DFT results

r²SCAN predicts that the (0001) surface of Zr4Pb3C2 (P3m1) (remark: on the first side of (0001), next to Pb) has a barrier to splitting adsorbed H2O in r2SCAN of 1.45 eV, a barrier to splitting gaseous H2O in r2SCAN of 1.35 eV, an energy of H2O's fragments side by side in r2SCAN of 0.99 eV and a transition-state energy for splitting H2O in r2SCAN of 1.35 eV. r²SCAN predicts that MnAl (C2/m) has a computed band gap of 0.0 eV. derived from HSE06, and from the study of a defect (r2SCAN, against HSE06's band edges) gives hydrogen in an interstitial position in monoclinic NaGa$_{3}$O$_{5}$ (C2/m) a formation energy of H⁺ at hydrogen's donor level of 2.16 eV. LDA predicts that trigonal NaCu$_{6}$Rh$_{9}$O$_{18}$ (P31m) (compare: mixture) has a volume in LDA of 11.66 Å³ per atom, a formation energy in LDA of -0.936 eV per atom and a largest moment on an atom in LDA of 0.00 μB. r²SCAN gives the double perovskite Ca$_{2}$InTaO$_{6}$(110) surface a surface energy of 1.4 J/m2. r²SCAN gives the tetragonal Hf$_{3}$Ge(110) surface (P4$_{2}$/n) a surface energy of 1.9 J/m2. LDA predicts that the hexagonal MoBeB(10$\bar{1}$3) surface (P6$_{3}$/mmc) has a work function of 4.7 eV. HSE predicts that monoclinic CsSiF$_{5}$ (C2) has a computed band gap of 8.0 eV. r²SCAN predicts that orthorhombic Na$_{3}$VO$_{4}$ (trisodium vanadate) (Pnma) has a computed least direct gap of 4.39 eV. r²SCAN gives hexagonal Ti$_{3}$Si$_{2}$ (P6$_{3}$22) a volume of 15 Å³/atom. r2SCAN+rVV10 predicts that trigonal Ti$_{3}$S$_{4}$ (P$\bar{3}$m1) has a volume of 17 Å³/atom. r²SCAN gives SrAc2O4 (I-42d) a volume of 17 Å³/atom. HSE gives monoclinic BaTeO$_{3}$ (barium tellurite) (P2$_{1}$/m) a computed band gap of 3.9 eV. Experiment gives BaTeO3 (P21/m) an optical gap of 3.8 eV (from a Tauc plot for direct transitions, at an unstated temperature, by diffuse reflectance, on a powder). r²SCAN predicts that tetragonal LiMg$_{9}$Zr$_{10}$N$_{20}$ (I$\bar{4}$) (slab: large) has an adsorption energy of F by r2SCAN of -0.21 eV. r²SCAN gives tetragonal La$_{3}$CSb (P4/mbm) a density of 6.54 g/cm³, an energy above competing phases of 49 meV/atom, a cohesive energy of 5.11 eV/atom and a states at Fermi level of 0.73 per eV per atom. r2SCAN+rVV10 predicts that cubic lithium cesium molybdate has a volume of 21 Å³/atom.